Calculated properties

| compound | symmetry | case | method | result | lab value |
|---|---|---|---|---|---|
| strontium hafnate (SrHfO3) | No. 148 | ε_biax = +1% in the (0001) plane | TPSSh | theoretical direct band gap 5.614 eV | SrHfO3 (Pnma): band gap 6.1 eV (film, spectroscopic ellipsometry) |
| Ag2AuSe4TiTl | No. 111 | cell parameters taken from Ag2AuTlTiS4 | hybrid DFT (HSE06) | theoretical direct band gap 2.584 eV | - |
| ordered AlP0.5Sb0.5 | No. 156 | ε_biax = +3% in the (0001) plane | hybrid DFT (HSE06) | theoretical direct band gap 0.713 eV; strain energy E_s 19.92 meV atom⁻¹; average in-plane normal stress (+ tensile, − compressive) 4.149 GPa | - |
| BeCu2SnTe4 | No. 82 | -2.4% [100] uniaxial strain, lateral dimensions fixed | HISS | theoretical direct band gap 1.477 eV; strain energy E_s 3.951 meV atom⁻¹; uniaxial stress σ (positive in tension) -1.984 GPa | - |
| InAlTe3 | Cc | - | DFT (LDA) | theoretical direct band gap 1.055 eV | - |
| ordered In0.75Ga0.25As | No. 160 | cell parameters taken from In3GaP4 | hybrid DFT (HSE06) | theoretical direct band gap 0.809 eV | unstrained In0.75Ga0.25As (alloy, F-43m): band gap 0.57 eV (13 K, photoluminescence) |
| wurtzite magnesium selenide | No. 186 | +0.75% [1-100] uniaxial strain | ωB97X | theoretical direct band gap 7.998 eV | unstrained MgSe (zinc blende, F-43m): band gap 4.05 eV (300 K) |
| PtS4Se2Ti2 | No. 12 | - | HSE06+D3(BJ) | theoretical direct band gap 0.578 eV; directionally averaged hole effective mass (harmonic mean) 0.304 m_e | - |
| tin monoxide (SnO) | No. 31 | ε_biax = -1% in the (001) plane | rVV10 | theoretical direct band gap 1.992 eV | unstrained SnO (P4/nmm): smallest direct gap 2.27 eV |
| indium phosphate (InPO4) | No. 82 | cell parameters taken from GaPO4 | B1WC | theoretical direct band gap 5.788 eV | - |
| NaCaP | P-62m | - | DFT (PBEsol) | theoretical direct band gap 1.276 eV | - |
| Br5Ca2CdI | No. 8 | +1.2% [010] uniaxial strain | HSE06+D3(BJ) | theoretical direct band gap 3.996 eV; strain energy E_s 0.525 meV atom⁻¹; uniaxial stress σ (positive in tension) 0.438 GPa | - |
| Ra3CaO4 | Cmmm | - | hybrid DFT (HSE06) | theoretical direct band gap 2.896 eV | - |
| AlP | P42/mnm | - | HISS | theoretical direct band gap 2.921 eV | AlP (zincblende, F-43m): smallest direct gap 3.58 eV (300 K) |
| LiMgInO3 | Imm2 | - | rSCAN | theoretical direct band gap 3.548 eV | - |
| roquesite (copper indium sulfide) | - | - | MS0 | theoretical direct band gap 0.335 eV | band gap 1.5 eV (chalcopyrite, 298 K) |
| Hg2Zn4SeTe5 | P3m1 | - | HSEsol | theoretical direct band gap 0.398 eV | - |
| S5SeSn3 | No. 146 | -1.5% [11-20] uniaxial strain | HSE06+D3(BJ) | theoretical direct band gap 2.136 eV; strain energy E_s 2.028 meV atom⁻¹; uniaxial stress σ (positive in tension) -1.955 GPa | - |
| calcite calcium carbonate | - | ε_biax = +2.25% in the (10-10) plane | MGGAC | theoretical direct band gap 6.275 eV | - |
| HfOPb2S3 | No. 71 | cell parameters taken from Ba2HfOS3 | AM05 | theoretical direct band gap 1.302 eV | - |
| Cd2S3Zn | No. 156 | - | r2SCAN+SOC | theoretical direct band gap 1.679 eV | - |
| BaBr6Ca2 | No. 162 | - | hybrid DFT (HSE06) | theoretical direct band gap 5.904 eV | - |
| cadmium diarsenide (CdAs2) | No. 98 | ε_biax = -4.5% in the (110) plane | rSCAN | theoretical direct band gap 1.231 eV | - |
| Al2As3Ga | No. 20 | cell parameters taken from GaAl2P3 | DFT (r2SCAN) | theoretical direct band gap 1.609 eV | - |
| B3InN4 | No. 215 | - | GFN1-xTB (tight binding) | theoretical direct band gap 3.893 eV | - |
| fergusonite YNbO4 | C2/c | - | DFT (PBEsol) | theoretical direct band gap 3.723 eV | band gap 4.1 eV (powder, absorption edge and luminescence excitation) |
| MgCdSSe | P3m1 | at 6 GPa | AM05 | theoretical direct band gap 2.101 eV | - |
| CsNaS | No. 187 | - | DD-PBE0 | theoretical direct band gap 3.592 eV | - |
| cristobalite-like boron phosphate | - | at p = 4 GPa | hybrid DFT (HSE06) | theoretical direct band gap 10.15 eV | - |
| ordered AlAs0.4Sb0.6 | No. 160 | - | hybrid DFT (HSE06) | theoretical direct band gap 1.086 eV; directionally averaged hole effective mass (harmonic mean) 0.230 m_e | - |
| BaGaAlSe4 | P4/nbm | -0.75% biaxial strain in the (001) plane | DFT (r2SCAN) | theoretical direct band gap 2.661 eV | - |
| Ba3OS2 | No. 164 | - | hybrid DFT (HSE06) | theoretical direct band gap 3.226 eV | - |